DFT results

[r²SCAN] orthorhombic ThAuH (thorium gold hydride) (Cmcm): atomic volume = 18.0 Å³ per atom
[r²SCAN] La2SiO (R-3m), (01-15) surface: surface energy σ = 0.52 J/m^2
[r²SCAN] rhombohedral Ca-Sn-Bi compound CaSn2Bi2 (R-3m): E_form = -0.32 eV atom⁻¹
[r2SCAN+rVV10] Pr3P2 (R-3m): E_form = -1.39 eV atom⁻¹
[HSE] monoclinic Sr2CaWO6: theoretical electronic band gap = 4.70 eV; vs observed: band gap 3.51 eV (double perovskite, powder, optical gap quoted from earlier work)
[r²SCAN] Ag2TiAl (P4mm): atomic volume = 16.6 Å³ per atom
[r2SCAN+rVV10] monoclinic anhydrous magnesium sulfate (MgSO4) (C2/m): atomic volume = 10.9 Å³ per atom; vs observed: MgSO4 (Pnma): volume 11.30 Å³/atom (4 K, diffraction)
[HSE] triclinic Li3MgNbO5 (lithium magnesium niobium oxide) (P-1): theoretical smallest valence-to-conduction band separation at the same k-point = 5.59 eV, theoretical band gap with SOC = 5.44 eV
[r²SCAN] monoclinic Co-Ir compound Co3Ir (C2/m): maximum local magnetic moment = 2.04 Bohr magnetons, net magnetization = 1.51 T, magnitude of the spin polarization at the Fermi level = 59 %, magnetic energy difference ΔE = E_other − EFM (lowest-energy other order) = 43 meV per magnetic atom
[r²SCAN] D019 Mn3Ge: ρ = 7.22 g/cm^3, energy above the convex hull of competing phases = 36 meV per atom, energy of cohesion = 3.51 eV atom⁻¹, density of states at the Fermi energy = 0.59 per eV per atom
[HSE] monoclinic Ca3ScAlSiS8 (P21/c): theoretical smallest valence-to-conduction band separation at the same k-point = 3.29 eV
[HSE] Al7Ti7GeBO28 (P1), no spin: atomic volume = 11.5 Å³ per atom
[r²SCAN] Sm3Co2Ge3 (Cmcm): shear modulus μ = 55 GPa, Young modulus = 138 GPa
[r²SCAN] NaScSi2O6 (C2/c): E_form = -3.16 eV atom⁻¹
[r²SCAN] cubic PbNbF7 (lead niobium fluoride) (Pa-3): E_form = -3.16 eV atom⁻¹
[r²SCAN] hexagonal MgTa2N3 (magnesium tantalum nitride) (P63/mcm): ρ = 11.60 g/cm^3, energy of cohesion = 6.74 eV atom⁻¹, density of states at the Fermi energy = 0.004 per eV per atom